Computed values

DFT-r2SCAN run on Ta2TiMoS8 (space group #25) finished: calculated energy band gap = 0.00 eV
DFT-PBEsol run on Rb4SnS4 (space group #215) finished: mean atomic volume = 33.0 Å3/atom [observed: Rb4SnS4 (P-43n): volume 33.81 Å³/atom (294 K, diffraction)]
HSE06@PBE run on ZnSn5O6, freestanding sheet finished: calculated direct gap Eg,dir = 3.525 eV
DFT-HSE06 run on dibismuth triselenide, freestanding sheet, +2% equibiaxial in-plane strain finished: E_vac − E_CBM = 5.27 eV
PBE+D3(BJ) run on Bi4SSe3I4 (space group #6) finished: mean atomic volume = 31.4 Å3/atom
DFT-PBE run on rhombohedral cesium trichlorogermanate, -0.75% uniaxial strain parallel to [1-100] finished: lattice constant c = 9.755 Å, theoretical density = 3.089 g cm⁻³, average nearest-neighbor distance = 2.698 Å, minimum first-shell coordination distance d_min of Cs = 3.852 Å, maximum first-shell bond length around cesium = 4.013 Å, average lateral strain = 0.231 % [observed: unstrained CsGeCl3 (hexagonal): density 3.15 g/cm³ (298 K)]
DFT-HSE06 run on ordered Mg0.5Cd0.5Cl2, freestanding sheet, in-plane uniaxial ε = +4%, ⊥ shortest lattice translation finished: calculated energy band gap = 5.66 eV
GFN1-xTB (tight binding) run on ordered W0.5Mo0.5Se2 (space group #187), under biaxial strain of +0.75% in the (0001) plane finished: mean atomic volume = 19.6 Å3/atom
HSE06@PBE run on SrCa2F6 (space group #139) finished: calculated energy band gap = 9.25 eV
GW (G0W0@PBE) run on niningerite (magnesium monosulfide), under biaxial strain of +1.5% in the (001) plane finished: calculated energy band gap = 4.06 eV
DFT-PBEsol run on Y2Sc2Al3N7 (space group R-3m) (remark: doubtful: it includes the strain energy of another functional's geometry) finished: formation energy from the elements = -1.55 eV atom⁻¹
SevenNet-0 (machine-learned potential) run on K2ZnZrSe4 (space group #216) finished: formation energy from the elements = -0.78 eV atom⁻¹
MEAM (force field) run on LiMg (space group P-6m2), +1.5% biaxial strain in the (10-10) plane, other dimensions held finished: lowest ω_opt(Γ) (< 0 if imaginary) = 87.97 cm⁻¹
MS2 run on Ge2Cr2O5 (space group P-3m1) finished: total magnetic moment per atom = 0.53 μB per atom
DFT-HSE06 run on PbBiO3 (space group #221) finished: calculated energy band gap = 0.00 eV
DFT-PBE run on tin difluoride (space group #92), -1.6% uniaxial strain parallel to [100] finished: lowest ω_opt(Γ) (< 0 if imaginary) = 31.24 cm⁻¹
rev-vdW-DF2 run on alpha-germanium(II) sulfide, under biaxial strain of -1% in the (100) plane finished: calculated direct gap Eg,dir = 0.997 eV [observed: unstrained GeS (Pnma): smallest direct gap 1.6 eV (single crystal, room-temperature absorption)]
DFT-PBE run on Sr2HfSnO6 (space group #123), pressure: 4 GPa finished: volume change = -2.430 %
GW (G0W0@LDA) run on hexagonal boron nitride, -3% uniaxial strain parallel to [1-100] (remark: doubtful: the cell may not be fully relaxed) finished: calculated energy band gap = 5.02 eV [observed: unstrained BN (hexagonal (h-BN), P63/mmc): band gap 5.8 eV (reflection)]
DFT-PBEsol run on Na2MgSn (space group #194), under biaxial strain of +1.5% in the (0001) plane finished: εzz (z normal to the (0001) plane) = -0.453 %
DFT-r2SCAN run on LaScB2O6 (space group #148) finished: directional harmonic mean hole mass ⟨1/mh*⟩⁻¹ = 1.882 m0
DFT-PBEsol run on CdSnSi2O7 (space group #5) finished: directional harmonic mean hole mass ⟨1/mh*⟩⁻¹ = 1.998 m0
RPBE run on ordered W0.5Mo0.5 (space group #65), under biaxial strain of -3.6% in the (001) plane finished: mean atomic volume = 15.5 Å3/atom
DFT-PBEsol run on strontium zirconium trioxide (space group #99) finished: lowest ω_opt(Γ) (< 0 if imaginary) = 64.20 cm⁻¹